{"formula": "Ba2FePaO6", "sg": "Fm-3m", "xc": "r²SCAN+U", "ΔEf [eV/atom]": -3.2}
{"formula": "Au3Cs2Rb", "sg": "P-3m1, #164", "xc": "DFT-r2SCAN", "ΔEf [eV/atom]": -0.3}
{"formula": "ClPaSe2", "sg": "Cmcm, #63", "xc": "optB86b-vdW", "ΔEf [eV/atom]": -1.5}
{"formula": "IrSi4Zr4", "sg": "C2/m, #12", "xc": "DFT-r2SCAN", "ΔEf [eV/atom]": -1.1}
{"formula": "Al2Ba3O6", "sg": "P-1, #2", "xc": "DFT-r2SCAN", "ΔEf [eV/atom]": -3.1, "measured": "Al2Ba3O6 (Pa-3): formation enthalpy -3508.3 kJ/mol, or -3.3056 eV/atom (298 K)"}
{"formula": "tetragonal PtS", "xc": "r²SCAN+rVV10", "ΔEf [eV/atom]": -0.5, "measured": "formation enthalpy -81 kJ/mol (298 K, thermochemical tables)"}
{"formula": "Ti5SnBS3", "sg": "P63mc", "xc": "DFT-PBE", "ΔEf [eV/atom]": -1.1}
{"formula": "CsHf2Se6", "sg": "Immm", "xc": "r²SCAN+rVV10", "ΔEf [eV/atom]": -1.3}